Calculated properties

CuAu-type InGaAs2 by SevenNet-l3i5 (machine-learned potential) → mean atomic volume 26.7 A^3/atom
MoSTe, ultrathin sheet by DFT-PBEsol → a 3.310 Å, avg. NN distance r_NN 2.505 Å, thickness t measured between outermost atomic centres 3.366 Å, shortest Mo nearest-neighbour distance 2.412 Å, maximum distance from Mo to its first-shell neighbors 2.691 Å
SnCdSTe (R3m, no. 160) by rev-vdW-DF2 → computed bandgap energy 0.00 eV
LiAuS2 (Pnnm, no. 58) by DFT (LDA) → lowest ω_opt(Γ) (< 0 if imaginary) 12.46 cm⁻¹
TiNbAl6 (C2/m, no. 12), (100) plane strained biaxially by +2% by DFT (LDA) → a 9.304 Å, b-axis length 3.862 Å, c-axis length 7.731 Å, crystal density 3.981 g/cm^3, avg. NN distance r_NN 2.728 Å, shortest Ti nearest-neighbour distance 2.720 Å
ReCu (P4/mmm, no. 123) by DFT-PBE → density of states within about 0.2 eV of the Fermi energy 0.623 states/eV per atom, mean carrier speed at the Fermi energy 5.382 10⁵ m/s, elastic stiffness constant C11 393.3 GPa, elastic stiffness constant C12 235.4 GPa, elastic stiffness constant C13 173.6 GPa, elastic stiffness constant C33 286.5 GPa
Fe7Ni (C2/m, no. 12), +0.8% uniaxial deformation along [100] by DFT-PBE → mean atomic volume 11.7 A^3/atom
In2Ga2P2SbAs (Cm) by rev-vdW-DF2 (remark: doubtful: it includes the strain energy of another functional's geometry) → ΔE relative to the Pm ordered structure (62% unlike pairs) 18.35 meV atom⁻¹
TaRe (P4/nmm) by PET-OMAD-S (machine-learned potential) → E_form -0.15 eV/atom
Ge4SSe3 (P2_1, no. 4), under uniaxial strain of +2.4% in the [010] direction, other dimensions fixed by HSE06@PBE → computed bandgap energy 1.49 eV [experiment: GeS0.25Se0.75 (alloy, Pnma): band gap 1.27 eV (nanostructure, diffuse reflectance)]
SnGeO2 (Cmc2_1, no. 36), 4.5 GPa by rev-vdW-DF2 → a 4.571 Å, b-axis length 4.792 Å, c-axis length 10.79 Å, crystal density 6.276 g/cm^3, avg. NN distance r_NN 1.989 Å, shortest Sn nearest-neighbour distance 2.164 Å
In2GaP3 (C2221) by DFT-PBE (remark: without LO-TO splitting) → highest optical phonon frequency at Γ 338 cm⁻¹
NiAs-type TiAs (P63/mmc), +1.6% biaxial strain in the (0001) plane, other dimensions held by DFT-PBE → density of states within about 0.2 eV of the Fermi energy 0.854 states/eV per atom, mean carrier speed at the Fermi energy 2.780 10⁵ m/s, strain energy 6.631 meV atom⁻¹, direction-averaged in-plane stress σ_ip (positive for tension) 3.515 GPa
HfTi3O8 (Cmmm, no. 65), (001) plane strained biaxially by +1% by DFT-PBEsol → computed direct band gap 2.074 eV
NiO2 (R-3m), +2.4% biaxial strain in the (0001) plane by PBE+D3(BJ) → mean atomic volume 11.3 A^3/atom
Zr2Ti3N5 (C2/m), -0.75% biaxial strain in the (001) plane by PET-OMAD-S (machine-learned potential) → mean atomic volume 10.2 A^3/atom